{"formula": "A-type Pr2O3", "sg": "P-3m1", "case": "-1% biaxial strain in the (10-10) plane", "xc": "DFT (PBE)", "theoretical band gap [eV]": 0.00, "experiment": "unstrained Pr2O3 (hexagonal, P-3m1): band gap 3.8 eV"}
{"formula": "PbSiO4", "sg": "I41md", "xc": "HSE06@PBE", "theoretical band gap [eV]": 1.99}
{"formula": "HfSnO4", "sg": "P-4m2", "xc": "HSE06@PBE", "theoretical band gap [eV]": 3.16}
{"formula": "Y2PtZn", "sg": "P4/mmm", "case": "+1% biaxial strain in the (001) plane, other dimensions held", "xc": "PW91", "theoretical band gap [eV]": 0.00}
{"formula": "SiO2", "sg": "P6222", "xc": "DFT (PBE)", "theoretical band gap [eV]": 5.57, "experiment": "SiO2 (amorphous): band gap 8.9 eV (approximate)"}
{"formula": "trigonal Li2ZrF6", "case": "+1% biaxial strain in the (0001) plane, other dimensions held", "xc": "DFT (LDA)", "theoretical band gap [eV]": 6.72}
{"formula": "InGaAlP3", "sg": "Imm2", "xc": "PBE0", "theoretical band gap [eV]": 2.88}
{"formula": "HfTi6N7", "sg": "C2/m", "xc": "DFT (PBE)", "theoretical band gap [eV]": 0.00}
{"formula": "C14 TiMn2", "case": "-2% biaxial strain in the (0001) plane", "xc": "revPBE", "theoretical band gap [eV]": 0.00}
{"formula": "Cr3MnS4", "sg": "P2/m", "xc": "WC", "remark": "not the ground state", "theoretical band gap [eV]": 0.00}
{"formula": "InPbI3", "sg": "Cmcm", "xc": "hybrid DFT (HSE06)", "theoretical band gap [eV]": 2.31}
{"formula": "TaW3C2", "sg": "P63/mmc", "case": "-2.25% biaxial strain in the (10-10) plane", "xc": "DFT (PBEsol)", "theoretical band gap [eV]": 0.00}
{"formula": "PbGeSi14", "sg": "P-42m", "case": "+1.6% uniaxial strain along [001], other dimensions held", "xc": "hybrid DFT (HSE06)", "theoretical band gap [eV]": 0.58}
{"formula": "In2GaAl2Sb5", "sg": "Cm", "case": "-4.5% biaxial strain in the (001) plane, other dimensions held", "xc": "vdW-DF2", "theoretical band gap [eV]": 0.00}
{"formula": "cubic SrZrO3", "sg": "Pm-3m", "case": "at 5 GPa, started as Pmmm", "xc": "DFT (PBE)", "theoretical band gap [eV]": 3.40}
{"formula": "GaP", "sg": "P-6m2", "xc": "HSE06@PBE", "theoretical band gap [eV]": 1.33, "experiment": "GaP (phase not stated): band gap 2.24 eV (indirect, approximate)"}
{"formula": "ordered Sn0.875Si0.125", "sg": "P3m1", "case": "+0.75% biaxial strain in the (10-10) plane", "xc": "DFT (r2SCAN)", "theoretical band gap [eV]": 0.00}
{"formula": "ordered Hf0.25Zr0.5Ti0.25O2", "sg": "I-4", "case": "+2% uniaxial strain along [001]", "xc": "revTPSS", "theoretical band gap [eV]": 3.54}
{"formula": "zinc-blende ZnS", "sg": "F-43m", "case": "+1.5% biaxial strain in the (001) plane", "xc": "HSE06@PBE", "theoretical band gap [eV]": 3.26, "experiment": "unstrained ZnS (cubic, F-43m): band gap 3.68 eV (298 K)"}
{"formula": "TiSiO4", "sg": "P63mc", "xc": "DFT (PBEsol)", "theoretical band gap [eV]": 4.09}
{"formula": "ordered Al0.5Ga1.5O3", "sg": "R3", "case": "-1% biaxial strain in the (0001) plane", "xc": "HSE06@PBE", "theoretical band gap [eV]": 4.88, "experiment": "Al0.5Ga1.5O3 (alloy, monoclinic beta, C2/m): band gap 5.15 eV (film, XPS energy loss onset)"}
{"formula": "rutile ZnF2", "sg": "P42/mnm", "case": "+1.5% uniaxial strain along [001]", "xc": "DFT (LDA)", "theoretical band gap [eV]": 3.28, "experiment": "unstrained ZnF2 (P42/mnm): band gap 7.0 eV"}
{"formula": "In3Ga2AlP6", "sg": "P3m1", "xc": "rev-vdW-DF2", "theoretical band gap [eV]": 0.68}
{"formula": "Ca2PbP2", "sg": "P-4m2", "xc": "DFT (PBE)", "theoretical band gap [eV]": 0.25}